DFT results

[DFT-PBEsol] monoclinic SnPbCd2SeTe3 (Pm): electron effective mass = 0.11 electron masses
[DFT (r2SCAN)] monoclinic Ru6Zn4SiGe (C2/m): volume = 13.2 Å³ per atom
[DFT (r2SCAN)] tetragonal Rb2Mg2AsSb (P4mm): electron effective mass = 0.18 electron masses
[DFT (r2SCAN)] AgHg2GaS4 (I-42m), +1% biaxial strain in the (001) plane: energy relative to the unstrained cell = 0.698 meV/atom, mean in-plane stress, positive in tension = 0.470 GPa
[DFT (r2SCAN)] monoclinic Rb2Zn2OSe2 (C2/m), uniaxial strain ∥ [100]: -1%: lattice constant a = 12.22 Å, lattice constant b = 4.084 Å, lattice constant c = 7.819 Å, density = 4.716 g/cm³, mean distance to the nearest neighbour = 2.368 Å, shortest distance from O to its first shell of neighbours = 1.883 Å
[DFT (r2SCAN)] tetragonal Ba2SrInC (P4/mmm), at the lattice parameters of Ba2SrInO: density of states within about 0.2 eV of the Fermi level = 1.536 states/eV per atom, Drude plasma energy (mean over directions) = 4.382 eV, Drude plasma energy (in the basal plane) = 4.429 eV, Drude plasma energy (along c) = 4.285 eV, resistivity times mean free path, ρλ (mean over directions) = 10.82 10⁻¹⁶ Ω m², resistivity times mean free path, ρλ (in the basal plane) = 10.98 10⁻¹⁶ Ω m²
[DFT-PBEsol] Ta2NbWRu2 (Cmmm), at 15 GPa (remark: without LO-TO splitting): highest zone-center phonon = 266 cm⁻¹
[hybrid DFT (HSE06)] trigonal Mo2N (P-31m), at the lattice parameters of V2N (remark: without LO-TO splitting): highest zone-center phonon = 852 cm⁻¹
[SevenNet-l3i5+D3(BJ) (machine-learned potential)] 1T-Gd2CCl2: formation energy = -1.60 eV per atom
[PET-OMat-S (machine-learned potential)] cubic YScZnAg (F-43m): shear modulus (Hill average) = 29.32 GPa, Young's modulus (Hill average) = 76.86 GPa, elastic constant C11 = 95.36 GPa, elastic constant C12 = 53.91 GPa, elastic constant C44 = 36.99 GPa, Poisson's ratio (Hill average) = 0.311
[DFT-PBEsol] orthorhombic CsPS3 (Immm): elastic Debye temperature = 137.3 K
[r2SCAN+SOC] tetragonal HfTiCN (I4_1md): volume = 11.0 Å³ per atom
[rVV10] orthorhombic Hf6TeSe3 (Amm2): calculated band gap = 0.00 eV
[DFT-PBEsol] monoclinic BaHBrCl (Pm): mean electronic relative permittivity = 3.325, long-wavelength refractive index (mean over directions) = 1.823
[hybrid DFT (HSE06)] monoclinic Sr2MgAl2In (Cm): density of states within about 0.4 eV of the Fermi level = 0.371 states/eV per atom, energy of mixing from Sr2MgIn3 and Sr2MgAl3 in the Cm structure = 10.03 meV/atom
[HISS] HgRhF6 (R-3): largest spin moment on one atom = 0.722 μB
[DFT (r2SCAN)] trigonal Pb2CdS2Se (P-3m1), pressure: 2 GPa: calculated band gap = 0.83 eV
[DFT (r2SCAN)] trigonal FeMoAl (P-3m1) (remark: not the ground state): density = 7.164 g/cm³, mean distance to the nearest neighbour = 2.555 Å, lattice constant a = 4.213 Å, lattice constant c = 5.392 Å, mean distance from Fe to its 14 nearest neighbours = 2.800 Å, mean distance from Mo to its 14 nearest neighbours = 2.811 Å
[DFT (LDA)] tetragonal Cu2InAlSe4 (I-4): volume = 22.2 Å³ per atom
[DFT (r2SCAN)] Zn2Si (R-3m): formation energy = 0.27 eV per atom
[PET-OMAD-S (machine-learned potential)] Cu2HgSnSe3Te (Cm), -1.5% biaxial strain in the (010) plane, other dimensions held: lowest optical phonon at the zone centre (negative if imaginary) = 27.84 cm⁻¹
[evGW0@PBEsol] chalcopyrite CuGaS2, (001) biaxial strain, ε_∥ = +1.5%, ε_⊥ = 0: calculated band gap = 1.71 eV; vs experimental value: unstrained CuGaS2 (chalcopyrite, I-42d): band gap = 2.43 eV
[DFT-PBEsol] hexagonal YNi3Mn2 (P6/mmm): lowest optical phonon at the zone centre (negative if imaginary) = 65.23 cm⁻¹
[mTASK] rhombohedral MoCl3 (R-3c): magnetic moment = 0.00 μB per atom